When Ti3Co2NiSi3 (space group Amm2) is calculated with optB88-vdW, the mean density of states in a window of roughly ±0.2 eV centred on E_F is 0.811 states/eV per atom.

When trigonal SnZnS3 (space group P3m1) (P3m1 before relaxation) is calculated with PBE+D3 (remark: doubtful: the gap is so narrow that the bands may be inverted), the hole conductivity effective mass (directional harmonic mean) is 0.408 m_0.

We ran GW (G0W0 from PBE) on orthorhombic BiSbO4 (space group Cmmm) and found that its calculated E_gap is 1.90 eV.

When orthorhombic GaInN2 (space group Ima2) is calculated with GGA-PBE, the calculated E_gap is 0.17 eV. When In0.5Ga0.5N (alloy, wurtzite, P63mc) is measured, the band gap is 1.75 eV (film, 295 K, optical absorption).

When tetragonal TaSbO5 (space group I4mm) (P = 8 GPa) is calculated with GGA-PBEsol, the mean atomic volume is 17.4 Å3/atom.

We ran GGA-PBE on tetragonal TiPbLa2O6 (space group I4/m) and found that its mean atomic volume is 14.9 Å3/atom.

When 1T-SnSe2 (space group P-3m1) (+3% uniaxial strain along [1-100]) is calculated with PBE+D3, the calculated E_gap is 0.35 eV. Experiment gives unstrained SnSe2 (trigonal, P-3m1) a band gap of 0.97 eV.

We ran GGA-PBE on rhombohedral Al2GaLuO6 (space group R3) (-1.2% (10-10) biaxial strain) (remark: doubtful) and found that its hole conductivity effective mass (directional harmonic mean) is 3.040 m_0.

We ran WC on an atomically thin sheet of TiSSe and found that its mean density of states in a window of roughly ±0.2 eV centred on E_F is 0.267 states/eV per atom.

When KCuZrS3 (space group Cmcm) is calculated with PET-OMat-S (machine-learned potential), the E_f is -1.29 eV/atom.

When an atomically thin sheet of NiO8Cl2 (both in-plane lattice constants changed by +1%) is calculated with GGA-PBEsol, the maximum local spin moment is 1.606 μ_B, the strain-induced change in total energy is 0.072 meV per atom and the mean in-plane 2D stress (positive = tensile) is 0.492 N/m.

When trigonal AlGaNAs (space group P3m1) (+2.4% strain applied along the [11-20] axis) is calculated with MACE-MPA-0 (machine-learned potential), the strain-induced change in total energy is 2.914 meV per atom and the σ (uniaxial, tension positive) is 2.429 GPa.

We ran optB88-vdW on AlBNAs (space group P-6m2) and found that its calculated lowest direct bandgap is 0.758 eV.

When orthorhombic NiMgPBr (space group Pmm2) is calculated with GGA-PBEsol, the mean atomic volume is 21.5 Å3/atom.

We ran PET-OMat-S (machine-learned potential) on tetragonal Ni3PtMo4 (space group P4/mmm) and found that its lowest zone-center optical phonon frequency (negative if imaginary) is 110.2 1/cm.

We ran GGA-PBEsol on hexagonal PtRu2 (space group P6_3/mmc) and found that its mean density of states in a window of roughly ±0.2 eV centred on E_F is 1.147 states/eV per atom, its directionally averaged bare plasma frequency is 7.154 eV, its in-plane Drude plasma frequency is 7.449 eV, its c-axis Drude plasma frequency is 6.522 eV, its ρ × λ (directional average) is 5.059 10⁻¹⁶ Ω m² and its (ρλ)_ab is 4.897 10⁻¹⁶ Ω m².